How well do first-principles methods describe C3H11AlOSi (C2/c)?

Volume: experiment: 10.78 Å³/atom (diffraction) | calculated: r²SCAN+rVV10 10.07 Å³/atom